formula; space group; case; method; remark; result; observed
ordered ZrTeI0.5Br0.5; No. 31; -; r2SCAN+rVV10; -; exfoliation energy per unit area 16.2 meV/Å²; -
Pt4Cd4Si; No. 65; -; r²SCAN; -; ΔEf -0.39 eV per atom; -
YMgIn; No. 189; (11-20) face; GGA-PBE; -; surface energy per unit area 1.03 J/m²; -
NaGaTe2; No. 122; -; r2SCAN+rVV10; -; "mass per unit volume 4.39 g/cm^3; decomposition energy ΔEd (compound minus competing phases) 19 meV/atom; cohesive energy per atom 2.98 eV per atom"; -
CuInTe2; No. 122; -; HSE; -; "calculated lowest direct bandgap 1.04 eV; mass per unit volume 5.89 g/cm^3; decomposition energy ΔEd (compound minus competing phases) -66 meV/atom"; band gap 0.95 eV, density 6.1 g/cm³ (chalcopyrite)
Nb2WO6(SeO3)2; No. 148; non-spin-polarized; HSE06+D3; -; calculated band gap 3.03 eV; -
CuSiBS4; I-4; -; r2SCAN+rVV10; -; decomposition energy ΔEd (compound minus competing phases) 78 meV/atom; -
ZnTiF6; R-3; -; r2SCAN+rVV10; -; "mass per unit volume 3.88 g/cm^3; decomposition energy ΔEd (compound minus competing phases) -50 meV/atom; cohesive energy per atom 4.80 eV per atom"; -
ordered Hg0.5Zn0.5O; No. 194; -; r2SCAN+rVV10; -; "mass per unit volume 9.34 g/cm^3; decomposition energy ΔEd (compound minus competing phases) 49 meV/atom; cohesive energy per atom 3.04 eV per atom"; -
Si: silicon with 2 O and 1 H added, in charge state −1, structure 291cc4; -; -; r²SCAN; -; energy relative to the starting structure -1.03 eV; -
LaRuGe3; No. 107; -; r2SCAN+rVV10; -; magnetic moment per atom 0.00 Bohr magnetons per atom; -
L12 Pt3Ga; -; (111) face; r²SCAN; -; surface energy per unit area 1.61 J/m²; -
TmAsS; Pnma; -; r²SCAN; -; "mass per unit volume 7.68 g/cm^3; decomposition energy ΔEd (compound minus competing phases) -39 meV/atom; electronic density of states at the Fermi level N(EF) 0.01 per eV per atom"; -
Ca2IrB; No. 164; -; r²SCAN; -; magnetic moment per atom 0.00 Bohr magnetons per atom; -
ReAl; No. 129; -; GGA-PBE; -; volume per atom 14.4 Å³/atom; -
ThSiTe; No. 139; (001) face; r2SCAN+rVV10; -; surface energy per unit area 0.38 J/m²; -
MoS2 with 30% WS2, doped with 10^20.7 cm⁻³ Nb, grown at 1100 °C with anion share 0.75 and 10^−4 bar of hydrogen, annealed at 675 °C; -; -; r2SCAN; hydrogen from H2 or its compound with the anion, whichever gives it the lower chemical potential; "base-10 logarithm of the hole concentration per cm³ 20.70; log₁₀ of the solubility C_sol in cm⁻³ 20.84; supersaturation in energy terms -0.113 eV"; -
Ni(cyanogen)2GeF6; -; -; PBE-D4; -; "pore-limiting diameter 4.21 Å; −ΔE_ads(CO2) 51.8 kJ/mol; −ΔE_ads(C2H2) 52.5 kJ/mol"; -
In2O3: In2O3 with 1 Ga, 1 O and 1 H added, and 1 In removed, in charge state +1, structure a7b3e2; -; -; PBEsol; -; energy relative to the starting structure -0.32 eV; -
SrPd2Ge2; No. 139; (103) face; r2SCAN+rVV10; -; work function Φ 3.71 eV; -
YAu; No. 63; (010) face; r2SCAN+rVV10; -; surface energy per unit area 1.23 J/m²; -
LaAgO2; R-3m; -; r²SCAN; -; "self-trapping energy EST of a hole 0.35 eV; hole polaron level above the VBM 1.03 eV"; -
Sc2Pt2Hg; Pmmn; (001) surface; r2SCAN+rVV10; -; surface energy per unit area 0.65 J/m²; -
ordered Ba0.5Sr0.5F2; No. 129; -; r2SCAN+rVV10; -; ΔEf -4.24 eV per atom; -